Calculated properties

Compound	Space group	System	Theory	Remark	Result	experiment
rhombohedral Cs₂InRhTe₂Se₂	No. 166	elements: metals	r²SCAN	-	lowest E_f (antisite pair) 2.43 eV	-
Co2FeGa	Fm-3m	-	r²SCAN	-	volume per atom 11.4 A^3/atom	volume 11.80 Å³/atom (diffraction)
tetragonal AgGa₅Te₈	No. 111	-	HSE06+D3	-	theoretical Eg^dir 1.06 eV; theoretical Eg (with SOC) 0.84 eV; density ρ 5.98 g/cm^3; energy above the convex hull of competing phases 5 meV atom⁻¹	-
orthorhombic HfIn	No. 63	(010) surface	GGA-PBEsol	-	work function Φ 4.60 eV	-
cubic KNaTlAlF₆	No. 216	(110) surface	G₀W₀@r2SCAN, with the vacuum from r2SCAN	about 1.5 eV less on a face of like energy	quasiparticle ionisation energy (IE) from G_0W_0 8.84 eV; electron affinity χ at the G_0W_0 level -0.11 eV	-
rhombohedral Cd₈Zn₂₄OTe₃₁	No. 160	-	r²SCAN	-	formation energy -0.56 eV/atom	-
Cs20As4PoS15F8	Cm	-	r²SCAN	-	formation energy -1.60 eV/atom	-
hexagonal LaZr₂N₃	No. 194	-	r²SCAN	-	K0 209 GPa	-